Task: estimate the TASK result for BiNS2Cl6 [Immm].
Answer: computed Eg^dir 1.171 eV

Q: What does PET-OMat-S (machine-learned potential) give for BaSrRhSi [R3m]?
A: The formation energy is -0.5 eV atom⁻¹.

Q: What does PET-OMat-S (machine-learned potential) give for Sr2CoAl2O6 [C2/m]?
A: The mean atomic volume is 14 Å³ per atom.

Task: estimate the DFT-HSE06 result for barium zirconium selenide [I4/mcm] (remark: doubtful: it includes the strain energy of another functional's geometry).
Answer: formation energy -1.8 eV atom⁻¹

Q: What does DFT-PBEsol give for MnPd3PtNi3 [P-4m2] (on the lattice of MnFe3PtNi3) (remark: doubtful)?
A: The net spin moment is 0.6 Bohr magnetons per atom.

Q: What does DFT-PBEsol give for ZrIrSi [Pnma] (same cell size and shape as NbIrSi)?
A: The electronic density of states near the Fermi level (within about 0.4 eV) is 0.517 states/eV per atom, the arithmetic mean of the Voigt and Reuss shear moduli is 144.9 GPa, the polycrystalline Young's modulus (Hill) is 374.4 GPa, the Voigt-Reuss-Hill Poisson ratio ν_VRH is 0.292, the speed of sound (longitudinal, polycrystalline) is 6.465 km/s and the polycrystalline shear wave velocity is 3.505 km/s.

Task: estimate the r2SCAN+D3(BJ) result for PbS [Pm-3m] (at 1.5 GPa).
Answer: mean atomic volume 23 Å³ per atom
When PbS (Fm-3m) at ambient pressure is measured, the volume is 25.98 Å³/atom (200 K, diffraction).

Task: estimate the DFT-PBEsol result for Ca2CoCuO4 [Immm] (ordered, space group Immm, 100% unlike pairs).
Answer: formation energy -1.8 eV atom⁻¹

Q: What does PET-OMAD-S (machine-learned potential) give for CuHg2TlSe4 [Cm]?
A: The lowest optical-branch frequency at the BZ center (negative for an imaginary mode) is 19.85 cm-1.

Q: What does MS0 give for CeLi2In [P4/mmm] (+1.5% shear strain between [001] and [100]) (remark: doubtful: the cell isn't fully relaxed)?
A: The electronic density of states near the Fermi level (within about 0.2 eV) is 1.140 states/eV per atom, the mean Fermi speed is 2.602 10⁵ m/s, the E_strained − E_unstrained is 2.327 meV atom⁻¹ and the τ is 0.389 GPa.

Task: estimate the mBEEF result for Sr2CdH6 [P-3m1].
Answer: electron effective mass 0.37 m0

Task: estimate the EAM (force field) result for CoNi2 [Cmcm] (remark: without LO-TO splitting).
Answer: highest phonon wavenumber at q = 0 (without LO–TO splitting) 319 cm-1

Q: What does SCAN give for Ga4Al3NAs6 [R3m] (remark: doubtful: it includes the strain energy of another functional's geometry)?
A: The formation energy is -0.4 eV atom⁻¹.

Task: estimate the DFT-PBEsol result for Rb2Li4Ac2BiSb3 [Cm].
Answer: computed E_gap 0.8 eV

Task: estimate the DFT-r2SCAN result for Ni2AgCu5 [C2/m] (uniaxial strain ∥ [001]: +3%).
Answer: net spin moment 0.1 Bohr magnetons per atom

Q: What does DFT-r2SCAN give for In4PbGe3Te4 [Pm] (remark: doubtful: it includes the strain energy of another functional's geometry)?
A: The formation energy is -0.3 eV atom⁻¹.

Task: estimate the DFT-PBEsol result for TiMoCo10 [R-3].
Answer: computed E_gap 0.0 eV

Task: estimate the DFT-PBEsol result for ReW3O12 [Im-3m] (remark: without LO-TO splitting).
Answer: highest phonon wavenumber at q = 0 (without LO–TO splitting) 1005 cm-1

Task: estimate the PBE0 result for Bi2S3 [P21/c].
Answer: computed E_gap 1.8 eV
Experimentally, Bi2S3 (Pnma) has a band gap of 1.3 eV (298 K).

Task: estimate the DFT-HSE06 result for Na2AgTlF6 [R3] (biaxial ε∥ = -3%, (11-20) plane) (remark: doubtful).
Answer: mh* (harmonic average over directions) 9.135 m0

Q: What does DFT (LDA) give for C4H9PO4S [Pc]?
A: The mh* (harmonic average over directions) is 1.858 m0.

Task: estimate the PET-OMat-S+D3(BJ) (machine-learned potential) result for LiTlBr2Cl2 [Cm].
Answer: mean atomic volume 26 Å³ per atom

Q: What does BEEF-vdW give for 1T-tantalum disulfide?
A: The electronic density of states near the Fermi level (within about 0.2 eV) is 0.526 states/eV per atom, the mean Fermi speed is 5.006 10⁵ m/s, the arithmetic mean of the Voigt and Reuss shear moduli is 21.61 GPa, the polycrystalline Young's modulus (Hill) is 52.94 GPa, the elastic modulus C11 is 152.7 GPa and the elastic modulus C12 is 31.47 GPa.

Q: What does DFT-r2SCAN give for Ag2SiTe3 [Imm2] (uniaxial strain ∥ [100]: +0.75%)?
A: The length of lattice vector a is 4.399 Å, the unit-cell edge length b is 13.08 Å, the unit-cell edge length c is 6.368 Å, the D_calc is 5.681 g/cc, the mean distance to the closest neighbouring atom is 2.612 Å and the minimum first-shell distance around Te is 2.497 Å.